| Compound | Symmetry | System | experiment | Theory | Remark | Result |
|---|---|---|---|---|---|---|
| vanadium diboride | P6$_3$/mmc, No. 194 | - | VB2 (hexagonal, P6/mmm): density 5.1 g/cm³ (X-ray) | PBEsol | - | calculated density 4.912 g/cm³; mean distance to the closest neighbouring atom 1.868 angstrom; lattice parameter a 2.921 angstrom; cell length c 13.28 angstrom; mean distance between the vanadium site and the 10 closest atoms 2.246 angstrom |
| vanadium mononitride | P6$_3$/mmc, No. 194 | - | - | GFN1-xTB (tight binding) | - | energy relative to the rock-salt phase 118.2 meV per atom |
| CuZnO$_2$ | P3m1, No. 156 | at 12 GPa | - | r²SCAN+rVV10 | - | DOS near E$_F$ (about ±0.2 eV) 0.580 states/eV per atom; average electron speed at the Fermi level 2.427 10⁵ m/s |
| Ti$_2$SiGe | C2/m, No. 12 | (001) plane strained biaxially by +2.4%, remaining dimensions unchanged | - | PET-MAD-S 1.6 (machine-learned potential) | - | strain energy per atom 14.15 meV per atom; avg. in-plane stress (+ = tension) 5.897 GPa |
| wurtzite CdS | P63mc | +2% biaxial strain in the (0001) plane | unstrained CdS (P63mc): volume 25.12 Å³/atom (diffraction) | PBE | - | atomic volume 26.5 A^3/atom |
| silicon dioxide | C2, No. 5 | at 10 GPa | SiO2 (P3121) at ambient pressure: volume 12.62 Å³/atom (diffraction) | non-SCC DFTB (tight binding) | - | atomic volume 12.4 A^3/atom |
| Au3Cd | Fm-3m | - | Au3Cd (P4/mmm): volume 17.46 Å³/atom (diffraction) | PET-OMat-S (machine-learned potential) | - | atomic volume 18.7 A^3/atom |
| CdSn$_5$O$_6$ | P4mm, No. 99 | - | - | r²SCAN+D3(BJ) | - | calculated density 6.484 g/cm³; mean distance to the closest neighbouring atom 2.203 angstrom; lattice parameter a 3.820 angstrom; cell length c 14.07 angstrom; mean distance between the cadmium site and the 4 closest atoms 2.202 angstrom |
| ScAlBN$_3$ | P3m1, No. 156 | - | - | AM05 | - | computed minimum vertical band gap 2.708 eV |
| MgZn$_2$O$_3$ | Cm, No. 8 | Cm configuration, 44% heteroatomic pairs | - | PBEsol | - | atomic volume 11.9 A^3/atom |
| SnGe$_3$Te$_4$ | Pm, No. 6 | - | - | rev-vdW-DF2 | - | formation enthalpy -0.11 eV per atom |
| TaSbV$_2$O$_{10}$ | P4, No. 75 | (001) biaxial strain, ε = -0.8% | - | PBEsol | - | CBM effective mass 1.17 m0 |
| PdPt$_2$NiSi$_4$ | Pm, No. 6 | at 8 GPa | - | PET-MAD-S 1.6 (machine-learned potential) | - | atomic volume 13.6 A^3/atom |
| 4H-tin(IV) sulfide | P6$_3$mc, No. 186 | - | - | PBE+D3(BJ) | - | atomic volume 22.5 A^3/atom |
| MoPt | P$\bar{6}$m2, No. 187 | - | - | SevenNet-l3i5 (machine-learned potential) | - | atomic volume 15.6 A^3/atom |
| InB$_2$P$_3$ | R3, No. 146 | (11$\bar{2}$0) biaxial strain, ε = +2% | - | PBEsol | doubtful: the gap is so narrow that the bands may be inverted | CBM effective mass 0.39 m0 |
| CoVSi$_2$ | Pmmm, No. 47 | - | - | r²SCAN | - | incompressibility 211 GPa |
| CdZn$_2$Se$_3$ | P6$_3$mc, No. 186 | at the lattice parameters of CdZn$_2$S$_3$ | - | PBEsol | - | mean distance to the closest neighbouring atom 2.359 angstrom; mean distance between the selenium site and the 4 closest atoms 2.392 angstrom |
| Mg$_4$SnGeSi$_2$N$_8$ | P1, No. 1 | - | - | PBEsol | - | atomic volume 11.7 A^3/atom |
| Li2BiNbO6 | R-3 | - | - | r²SCAN | - | orientationally averaged effective hole mass (harmonic average) 2.164 m0; Hill shear modulus 84.51 GPa; aggregate Young's modulus Y (VRH) 210.0 GPa; elastic stiffness coefficient c$_{11}$ 243.4 GPa; elastic stiffness coefficient c$_{12}$ 57.51 GPa |
| yttrium orthoaluminate | R32, No. 155 | - | - | PBE | doubtful | orientationally averaged effective hole mass (harmonic average) 1.718 m0 |
| NbMoS4 | P-6m2 | +1% uniaxial strain along [1-100], other dimensions held | - | r²SCAN | - | DOS near E$_F$ (about ±0.2 eV) 0.422 states/eV per atom |
| Cd7Pb | P4/mmm | - | - | r²SCAN | - | DOS near E$_F$ (about ±0.2 eV) 0.365 states/eV per atom |
| La$_2$Cl$_3$Br$_3$ | Pm, No. 6 | sheared by +5.4% between the [010] and [001] axes | - | PBEsol | doubtful | CBM effective mass 4.06 m0 |
| Zn$_2$Pb$_2$As$_3$P | R3m, No. 160 | - | - | PBEsol | - | calculated density 6.536 g/cm³; mean distance to the closest neighbouring atom 2.506 angstrom; lattice parameter a 4.148 angstrom; cell length c 40.97 angstrom; mean distance between the zinc site and the 4 closest atoms 2.452 angstrom |
| Sr$_5$W$_5$Si$_6$ | Cm, No. 8 | - | - | r²SCAN | - | computed bandgap 0.00 eV |
| ThSbS | P4/nmm, No. 129 | - | - | r²SCAN | - | computed bandgap 0.00 eV |
| ThAu2 | P6/mmm | - | volume 22.25 Å³/atom (diffraction) | AM05 | - | atomic volume 21.8 A^3/atom |
| GaAl$_2$As$_3$ | I$\bar{4}$m2, No. 119 | +1% uniaxial strain parallel to [001] | - | PBEsol | - | mean transverse normal strain -0.325 % |
| InAlZnO$_4$ | R3m, No. 160 | (0001) plane strained biaxially by +2%, remaining dimensions unchanged | - | LDA | - | CBM effective mass 0.23 m0 |
| Ge2Ga2Te5 | P-3m1 | - | - | LDA | - | atomic volume 26.0 A^3/atom |
| zirconium | Ibam, No. 72 | - | - | AM05 | - | DOS near E$_F$ (about ±0.2 eV) 1.085 states/eV per atom |